First-principles data

ordered Sn₀.₅Si₀.₅O₂ (Pmn2₁, #31) by PBEsol+D3(BJ) => E_f -2.1 eV/atom
AgCu₃I₄ (P4̄3m, #215) by DFT (PBEsol) => E_f -0.3 eV/atom
In₅AlP₃As₃ (Cm, #8) by PET-OMAD-S (machine-learned potential) => E_f -0.2 eV/atom
Fe6AlInC2 (Fm-3m) by r2SCAN meta-GGA (remark: doubtful) => E_f 0.1 eV/atom
GeHf₃Sn₂N₈ (Pm, #6) by DFT (PBE) (remark: doubtful) => E_f -0.6 eV/atom
ordered Mo₀.₅W₀.₅Se₂ (C2/m, #12), 2D sheet, 1 layer by DFT (PBE) (remark: doubtful: it includes the strain energy of another functional's geometry) => E_f -0.6 eV/atom
ordered AlP₀.₈Sb₀.₂ (Imm2, #44) by MS2 (remark: doubtful: it includes the strain energy of another functional's geometry) => E_f -0.6 eV/atom
β-Mn2V2O7 (C2/m) by DFT (PBE) (remark: not the ground state) => E_f -2.1 eV/atom
ordered Zr₀.₅Ti₀.₅O₂ (P2₁, #4) by DFT (PBE) => E_f -3.2 eV/atom [lab value: ZrTiO4 (alloy, Pbcn): formation enthalpy = -2024 kJ/mol (298.15 K, oxide-melt solution calorimetry)]
ordered Mg₀.₇₅Zn₀.₂₅SiN₂ (P1, #1) by DFT (PBE) => E_f -1.1 eV/atom
Au3Mg2Zn (P-3m1) by SevenNet-l3i5 (machine-learned potential) => E_f -0.5 eV/atom
Pt₃TeSSe₄, 2D sheet by WC (remark: doubtful: it includes the strain energy of another functional's geometry) => E_f -0.3 eV/atom
Ti3Mo3Co7 (R3m) by r2SCAN meta-GGA => E_f 0.0 eV/atom
ordered Ga₀.₇₅Al₀.₂₅P₀.₂₅As₀.₇₅ (R3m, #160) by PET-MAD-S 1.6+D3(BJ) (machine-learned potential) => E_f -0.5 eV/atom
Na₃I₂Cl (C2/c, #15) by DFT (PBEsol) => E_f -1.5 eV/atom
AgKTe (P4/nmm, #129) by DFT (PBE) (remark: doubtful: it includes the strain energy of another functional's geometry) => E_f -0.6 eV/atom
ordered Sn₀.₅GeSi₁.₅N₄ (Pm, #6) by DFT-LDA => E_f -0.9 eV/atom
ZrW₂TaS₈ (Pmm2, #25) by MACE-MPA-0 (machine-learned potential) (remark: doubtful: it includes the strain energy of another functional's geometry) => E_f -1.0 eV/atom
ZrGeHf₄O₁₂ (I222, #23) by DFT (PBE) => E_f -2.9 eV/atom
CdZnHg₄Te₆ (C2, #5) by DFT (PBEsol) => E_f -0.2 eV/atom
ordered Mg₀.₅Cd₀.₅Se (P3m1, #156) by DFT (PBE) => E_f -0.9 eV/atom
VTaC₂ (P4/mmm, #123) by PET-OMAD-S (machine-learned potential) => E_f -0.6 eV/atom
3R-MoSSe (R3m, #160), 2D sheet, 1 layer by PBE+D3(BJ) => E_f -0.7 eV/atom
ordered Mg₀.₂₅Zn₀.₇₅Sn₀.₅Si₀.₅N₂ (C2, #5) by PET-MAD-S 1.6 (machine-learned potential) => E_f -0.6 eV/atom
ordered Sc₀.₅Al₀.₅N (P3m1, #156) by DFT (PBEsol) => E_f -1.6 eV/atom
PdTa2S3Se3, sheet by DFT (PBE) => E_f -0.8 eV/atom
TiHfTaNbO8 (P-1) by AM05 (remark: doubtful) => E_f -3.0 eV/atom
ordered Cd₀.₆₂₅Hg₀.₂₅Zn₀.₁₂₅Se (Cm, #8) by DFT (PBEsol) => E_f -0.5 eV/atom
Al₃Ir (Pm3̄m, #221) by DFT (PBE) (remark: doubtful: it includes the strain energy of another functional's geometry) => E_f -0.5 eV/atom
ordered GaAs₀.₂₅P₀.₇₅ (P4̄3m, #215) by DFT (PBE) => E_f -0.4 eV/atom
Bi₂ZnTe₄ (R3̄m, #166) by rev-vdW-DF2 => E_f -0.2 eV/atom
Au₂Ba (P6/mmm, #191) by PET-OMat-S (machine-learned potential) => E_f -0.8 eV/atom